DFT results

SOGGA predicts that stannite Cu2CdGeSe4 in I-42m (-4.5% biaxial strain in the (100) plane) has a volume of 22 Å³ per atom.
r2SCAN+D3(BJ) gives InSnTe in #166 a volume of 36 Å³ per atom.
GFN1-xTB (tight binding) gives Pb4HgSeTe4 in I4/mmm a volume of 29 Å³ per atom.
PBEsol predicts that Hf3CdC2 in #194 (+0.8% biaxial strain in the (11-20) plane) has a volume of 16 Å³ per atom.
vdW-DF2 gives K2SrZn2S4 in #12 a volume of 27 Å³ per atom.
HISS predicts that MnCoSn in #107 (remark: doubtful) has a volume of 17 Å³ per atom.
HSE06 gives chalcopyrite CuAlSe2 in #122 (-1.5% biaxial strain in the (100) plane) a volume of 22 Å³ per atom. When unstrained CuAlSe2 (I-42d) is measured, the volume is 21.54 Å³/atom (diffraction).
PBEsol gives LiAu2Al in Fm-3m a volume of 15 Å³ per atom.
HSE06 gives TaCo in #62 a volume of 14 Å³ per atom.
MACE-MPA-0 (machine-learned potential) predicts that URu4B in P6/mmm has a volume of 15 Å³ per atom.
PBEsol gives NiCu10Al3 in #156 (at 12 GPa) a volume of 11 Å³ per atom.
PET-OMat-S (machine-learned potential) predicts that γ-MnS (remark: not the ground state) has a volume of 23 Å³ per atom. Experimentally, MnS (F-43m) has a volume of 21.95 Å³/atom (diffraction).
r2SCAN predicts that Co2Pd2Ni3 in #8 has a volume of 12 Å³ per atom.
PBEsol predicts that Mg2PbO4 in #12 has a volume of 12 Å³ per atom.
MACE-MPA-0 (machine-learned potential) gives delafossite AgGaO2 in #166 a volume of 13 Å³ per atom. In the lab, AgGaO2 (Pna21) shows a volume of 13.59 Å³/atom (293 K, diffraction).
PBEsol predicts that InAl4AsSb4 in Imm2 has a volume of 29 Å³ per atom.
PBEsol gives Ag2ZnSiO4 in #7 a volume of 13 Å³ per atom. Experiment gives Ag2ZnSiO4 (Pc) a volume of 12.98 Å³/atom (diffraction).
r2SCAN+D3(BJ) gives beta-V2O5 (+2% uniaxial strain along [010]) a volume of 11 Å³ per atom. Measurements on unstrained V2O5 (Pmmn) find a volume of 12.80 Å³/atom (292 K, diffraction).
PBEsol gives MgAuP in #194 a volume of 18 Å³ per atom.
Tersoff (force field) gives SiO2 in #1 (-1% uniaxial strain along [100]) a volume of 19 Å³ per atom. When unstrained SiO2 (P1) is measured, the volume is 14.74 Å³/atom (diffraction).
LDA predicts that Cs2Ca2PAs in P4mm has a volume of 33 Å³ per atom.
rev-vdW-DF2 predicts that Sn3SSe3Te2 in #156 has a volume of 27 Å³ per atom.
PET-MAD-S 1.6 (machine-learned potential) gives Mg2RhAl3 in R-3m (at 20 GPa) a volume of 14 Å³ per atom.
r2SCAN predicts that Mg5FeS6 in #12 has a volume of 17 Å³ per atom.